Computed values

HSE06 gives Sr2OF2 in P42/mcm a calculated band gap of 2.98 eV. HSE06 gives K$_{2}$Mg$_{2}$ZnO$_{4}$ in #15 a calculated band gap of 4.10 eV. HSE06 predicts that Y$_{15}$CoSe$_{16}$S$_{16}$ in #1 has a calculated band gap of 0.45 eV. Experimentally, SrTa2O6 (Pnma) has a band gap of 4.4 eV (powder, diffuse-reflection absorption spectroscopy). r²SCAN gives SrTa$_{2}$O$_{6}$ in #62 a calculated band gap of 3.82 eV. B3LYP predicts that Cu8Al7VO16 in R-3m has a calculated band gap of 3.17 eV. HSE06 predicts that SrAg$_{6}$O$_{4}$ in #52 has a calculated band gap of 1.97 eV. HSE06 predicts that ordered In$_{1.5}$Ga$_{0.5}$O$_{3}$ in #206 has a calculated band gap of 2.75 eV. r2SCANh predicts that Ga17As7O42 in P1 (no spin) has a calculated band gap of 2.85 eV. In experiments on NaNbO3 (Pbcm), the band gap is 3.48 eV. HSE06 predicts that tetragonal NaNbO$_{3}$ in #127 has a calculated band gap of 3.01 eV. G0W0 with spin-orbit coupling gives Ga$_{2}$Si$_{2}$O$_{7}$ in #15 a calculated band gap of 7.30 eV. HSE06+D3 predicts that Bi2CdS4 in R-3m has a calculated band gap of 1.39 eV. DD-r2SCANH with spin-orbit coupling gives YSbSe$_{3}$ in #62 a calculated band gap of 1.66 eV. GW (G0W0 from r2SCAN) gives BeCdSn$_{2}$P$_{4}$ in #82 (start: r²SCAN) a calculated band gap of 1.69 eV. HSE06 gives Pb$_{4}$TeBr$_{6}$ in #8 a calculated band gap of 2.32 eV. HSE06 gives Ca$_{7}$AuNb$_{8}$F$_{48}$ in #2 a calculated band gap of 0.00 eV. HSEsol predicts that Al31Si16SbTe16 in P2 has a calculated band gap of 0.77 eV. Experiment gives MgZn2O3 (alloy, P63mc) a band gap of 3.99 eV (film, optical transmission). HSE06 gives MgZn$_{2}$O$_{3}$ in #71 a calculated band gap of 2.09 eV. In the lab, Nd2Sn2O7 (Fd-3m) shows a band gap of 3.5 eV (pyrochlore). DD-RSH-CAM predicts that pyrochlore Nd$_{2}$Sn$_{2}$O$_{7}$ (remark: 4f levels left out) has a calculated band gap of 5.64 eV. HSE06 predicts that Ca$_{2}$Cu$_{2}$HfS$_{5}$ in #12 has a calculated band gap of 0.97 eV. G0W0 with spin-orbit coupling predicts that Tl$_{2}$HfSeS$_{2}$ in #11 has a calculated band gap of 1.32 eV. HSE06 gives Ba$_{8}$Sr$_{7}$ZrO$_{4}$(O$_{2}$)$_{14}$ in #1 a calculated band gap of 2.68 eV. When ZnSnP2 (I-42d) is measured, the band gap is 1.45 eV (298 K). evGW0 predicts that ordered chalcopyrite ZnSnP$_{2}$ has a calculated band gap of 1.75 eV. HSE06 predicts that Cu$_{2}$ZnSiTe$_{3}$S in #8 has a calculated band gap of 1.20 eV. As measured, Al2O3 (C2/m) has a band gap of 7.4 eV (θ). HSE06 gives theta-Al2O3 in C2/m a calculated band gap of 6.61 eV.